DFT results

CsCl-type PbS
functional: r2SCAN+D3(BJ)
V/N: 23 Å³/atom
experiment: PbS (Fm-3m): volume = 25.91 Å³/atom (150 K, diffraction)

ordered Mg0.4Hg0.2Zn0.4Te (I-4m2, tetragonal)
functional: DFT (PBEsol)
V/N: 31 Å³/atom

MgNi2O5 (Cmcm, orthorhombic), treated as non-magnetic
functional: r2SCAN meta-GGA
V/N: 12 Å³/atom

Cd2Pb2Se5Sn (P-1, triclinic), external pressure of 1 GPa
functional: PET-MAD-S 1.6 (machine-learned potential)
V/N: 26 Å³/atom

Al2O5Ti (Pnnm, orthorhombic), +2% isotropic strain within the (010) plane
functional: rigid-ion Morse (force field)
V/N: 12 Å³/atom

CuNiPdSn (Pmmm, orthorhombic)
functional: HSE06 hybrid DFT
V/N: 14 Å³/atom

Ni2O8Ti3 (C2/m, monoclinic)
functional: SevenNet-l3i5 (machine-learned potential)
V/N: 11 Å³/atom

Y2CoReCSi2 (Cm)
functional: DFT (PBEsol)
V/N: 16 Å³/atom

MoS3Sr (Pm-3m, cubic), external pressure of 4.5 GPa
functional: r2SCAN+SOC
V/N: 21 Å³/atom

C6H4F8N2O6 (P-1), -1.5% uniaxial strain along [100]
functional: r2SCAN+rVV10
V/N: 10 Å³/atom
experiment: unstrained C6H4F8N2O6 (P-1): volume = 11.69 Å³/atom (293 K, diffraction)

FeNb2V3 (R-3m, rhombohedral), +0.8% isotropic strain within the (0001) plane
functional: r2SCAN meta-GGA
V/N: 15 Å³/atom

HfZr2Ru4Ge2Si2 (Immm)
functional: PET-OMAD-S (machine-learned potential)
V/N: 16 Å³/atom

CoNi12Pt3 (P4/mmm, tetragonal)
functional: DFT (PBEsol)
V/N: 11 Å³/atom

CsBrF6 (R-3m)
functional: PET-MAD-S 1.6+D3(BJ) (machine-learned potential)
V/N: 18 Å³/atom
experiment: CsBrF6 (R-3): volume = 17.48 Å³/atom (diffraction)

Ag3C (P6322)
functional: DFT (PBEsol)
V/N: 15 Å³/atom

AsClTe (C2/m, monoclinic)
functional: rev-vdW-DF2
V/N: 27 Å³/atom

KSe2Sm (R-3m, rhombohedral), ε_[11-20] = +2%, uniaxial
functional: PET-OMat-S (machine-learned potential)
V/N: 31 Å³/atom

Cl4H2Si2 (P21/c, monoclinic), external pressure of 2 GPa
functional: r2SCAN+rVV10
V/N: 20 Å³/atom

Co2Ni2RuSi10 (R3m, rhombohedral), ε_[0001] = +2.4%, uniaxial
functional: SevenNet-l3i5 (machine-learned potential)
V/N: 13 Å³/atom

CoSn (Pm-3m, cubic)
functional: M06-SX
V/N: 16 Å³/atom

MoSe4Ta2Te2 (P3m1, trigonal), +1.5% isotropic strain within the (0001) plane
functional: rVV10
V/N: 25 Å³/atom

Ag5Si (Amm2), +2% uniaxial strain along [100]
functional: PET-MAD-S 1.6 (machine-learned potential)
V/N: 17 Å³/atom

Zn3SeTe2 (Cc)
functional: Stillinger-Weber (force field)
V/N: 26 Å³/atom

Cd3S3Te4Zn4 (R3m, rhombohedral)
functional: r2SCAN meta-GGA
V/N: 27 Å³/atom

Ni7Zr (P-6m2, hexagonal)
functional: DFT (PBEsol)
V/N: 12 Å³/atom

In2NiPd (Pmm2, orthorhombic), -0.5% isotropic strain within the (001) plane
functional: HSE06 hybrid DFT
V/N: 16 Å³/atom

Co3Hf2Zn (P-3m1, trigonal)
functional: SevenNet-0 (machine-learned potential)
V/N: 14 Å³/atom

Al4As3CdSbSe (Pm, monoclinic), +0.75% isotropic strain within the (100) plane
functional: PET-OMat-S (machine-learned potential)
V/N: 26 Å³/atom

B4Mo3 (Immm, orthorhombic)
functional: HISS+SOC
V/N: 9 Å³/atom

KRbLiHgF6 (I-4m2)
functional: r2SCAN meta-GGA
V/N: 15 Å³/atom

Fe5Hf (F-43m, cubic), +2% isotropic strain within the (001) plane
functional: PET-OMat-S (machine-learned potential)
V/N: 13 Å³/atom

Sn2Te3 (R-3m, rhombohedral), +3.6% isotropic strain within the (0001) plane
functional: DFT-LDA
V/N: 31 Å³/atom